Computed values

Task: estimate the HSE06+D3 result for gallium monosulfide [R3̄m].
Answer: calculated band gap 2.24 eV
As measured, GaS (3-layer polytype, R-3m) has a band gap of 2.55 eV (film, room-temperature photoluminescence).

Task: estimate the DFT-HSE06 result for Sc2Sb [P4/nmm].
Answer: calculated band gap 0.00 eV

Task: estimate the DD-RSH-CAM with spin-orbit coupling result for Na₂PdO₂ [Immm].
Answer: calculated band gap 4.84 eV

Q: What does DFT-HSE06 give for cubic double perovskite PMW?
A: The calculated band gap is 3.57 eV.